Simulation summary

Formula	Symmetry	Case	experimental value	Functional	Remark	Result
Ge2SbGaTe5	P3m1	+1% biaxial strain in the (0001) plane	-	LDA	doubtful	density of states within about 0.2 eV of the Fermi level 0.259 states/eV per atom
CuSe	Fm3̄m	-	-	GGA-PBE	-	density of states within about 0.2 eV of the Fermi level 0.534 states/eV per atom; mean Fermi velocity 8.048 10⁵ m/s
TaSbSe₅	I4mm	at 20 GPa	-	AM05	-	density of states within about 0.2 eV of the Fermi level 0.555 states/eV per atom
SrCu₂O₃	Cmmm	-3.6% biaxial strain in the (010) plane	-	r2SCAN+D3(BJ)	-	density of states within about 0.2 eV of the Fermi level 0.321 states/eV per atom
Ru₂Cu₃	R3̄m	-1.5% biaxial strain in the (0001) plane, other dimensions held	-	GGA-PBE	-	density of states within about 0.2 eV of the Fermi level 0.754 states/eV per atom
AgAu₂Sn	F4̄3m	-	-	GGA-PBE	-	density of states within about 0.2 eV of the Fermi level 0.274 states/eV per atom; mean Fermi velocity 9.413 10⁵ m/s
Ag₄SbAs	P4mm	+3% uniaxial strain along [100]	-	GGA-PBEsol	-	density of states within about 0.2 eV of the Fermi level 0.415 states/eV per atom
In	I4̄3d	-1% biaxial strain in the (001) plane	-	WC	doubtful: the k-mesh, or the interpolation on it, may be too coarse	density of states within about 0.2 eV of the Fermi level 0.514 states/eV per atom
TaWS₂Se₂	-	nanosheet	-	PW91	-	density of states within about 0.2 eV of the Fermi level 0.475 states/eV per atom
WRuO₄	Cmmm	-2% biaxial strain in the (010) plane	-	GGA-PBEsol	-	density of states within about 0.2 eV of the Fermi level 0.428 states/eV per atom; energy relative to the unstrained cell 19.94 meV/atom; mean in-plane stress, positive in tension -15.44 GPa
CoTaS₄	P6̄m2	at 0.5 GPa	-	rev-vdW-DF2	-	density of states within about 0.2 eV of the Fermi level 0.725 states/eV per atom
FePd3	Pm-3m	on the lattice of FeCo3	unstrained FePd3 (Cu3Au type, Pm-3m): ordered moment 2.73 μB (for Fe, 300 K, neutron diffraction and magnetization)	r²SCAN	-	density of states within about 0.2 eV of the Fermi level 0.597 states/eV per atom; mean Fermi velocity 3.951 10⁵ m/s; spin polarisation near the Fermi level -50.29 %; largest spin moment on one atom 3.184 μB
Pt₃PdSi₄	Pm	-	-	LDA	-	density of states within about 0.2 eV of the Fermi level 0.233 states/eV per atom
VNbCN	R3m	-	-	GGA-PBE	-	density of states within about 0.2 eV of the Fermi level 0.416 states/eV per atom; mean Fermi velocity 4.653 10⁵ m/s
SrCd2Sb2	P-3m1	+1.5% biaxial strain in the (10-10) plane	-	GGA-PBE	-	density of states within about 0.2 eV of the Fermi level 0.028 states/eV per atom; energy relative to the unstrained cell 2.620 meV/atom; mean in-plane stress, positive in tension 1.005 GPa
CrNbS4	P-6m2	-	-	rVV10	doubtful	density of states within about 0.2 eV of the Fermi level 0.497 states/eV per atom
Pt	-	at 10 GPa	Pt (fcc, Fm-3m) at ambient pressure: melting point 2042 K	r²SCAN	-	density of states within about 0.2 eV of the Fermi level 1.674 states/eV per atom; mean Fermi velocity 4.479 10⁵ m/s; melting point 2017 K
PtNi3SiGe3	Pm	-	-	LDA	-	density of states within about 0.2 eV of the Fermi level 0.327 states/eV per atom
TaVC2	P4/mmm	-	-	GGA-PBE	-	density of states within about 0.2 eV of the Fermi level 0.516 states/eV per atom; mean Fermi velocity 5.096 10⁵ m/s; shear modulus (Hill average) 207.8 GPa; Young's modulus (Hill average) 508.8 GPa; elastic constant C11 574.3 GPa; elastic constant C12 217.5 GPa
HfZr3N4	C2/m	-	-	GGA-PBE	-	density of states within about 0.2 eV of the Fermi level 0.330 states/eV per atom
MoN	P6₃mc	-	-	GGA-PBEsol	-	density of states within about 0.2 eV of the Fermi level 0.711 states/eV per atom; mean Fermi velocity 3.770 10⁵ m/s; energy relative to the NiAs type structure 320.7 meV/atom
ZrTiSi₂	Pmn2₁	-4.5% biaxial strain in the (001) plane	-	revPBE	-	density of states within about 0.2 eV of the Fermi level 0.333 states/eV per atom
orthorhombic PtSi	-	+1.5% uniaxial strain along [100]	-	GGA-PBEsol	-	density of states within about 0.2 eV of the Fermi level 0.239 states/eV per atom; energy relative to the unstrained cell 2.201 meV/atom; uniaxial stress, positive in tension 2.965 GPa
Zr₆FeTe₂	P6̄2m	+3% uniaxial strain along [1-100], other dimensions held	-	GGA-PBE	-	density of states within about 0.2 eV of the Fermi level 0.794 states/eV per atom
Ga₂Ir	P4/mmm	-	-	LDA	-	density of states within about 0.2 eV of the Fermi level 0.432 states/eV per atom
KTiOSe	Pmm2	-0.75% biaxial strain in the (100) plane	-	GGA-PBE	-	density of states within about 0.2 eV of the Fermi level 0.473 states/eV per atom; mean Fermi velocity 1.849 10⁵ m/s; spin polarisation near the Fermi level 96.42 %; largest spin moment on one atom 0.811 μB
ZrWC₂	R3̄m	-	-	AM05	-	density of states within about 0.2 eV of the Fermi level 0.283 states/eV per atom; mean Fermi velocity 6.023 10⁵ m/s
Ba₂GaSbS₆	Fm3̄m	-	-	LDA	-	density of states within about 0.2 eV of the Fermi level 0.447 states/eV per atom
C1b MnPtSn	-	-	ordered moment 3.52 μB (cubic half-Heusler, for Mn, 2 K, powder neutron diffraction)	GGA-PBE	-	density of states within about 0.2 eV of the Fermi level 0.605 states/eV per atom; mean Fermi velocity 5.216 10⁵ m/s; spin polarisation near the Fermi level -18.60 %; largest spin moment on one atom 3.554 μB
CdPbS₂	P4/mmm	at 6 GPa	-	GGA-PBEsol	-	density of states within about 0.2 eV of the Fermi level 0.140 states/eV per atom
SrAl4	I4/mmm	+1.6% biaxial strain in the (100) plane, other dimensions held	-	LDA	-	density of states within about 0.2 eV of the Fermi level 0.269 states/eV per atom; energy relative to the unstrained cell 4.436 meV/atom; mean in-plane stress, positive in tension 2.167 GPa
InGa₄P₂Sb₃	R3m	-	-	r²SCAN	-	density of states within about 0.2 eV of the Fermi level 0.022 states/eV per atom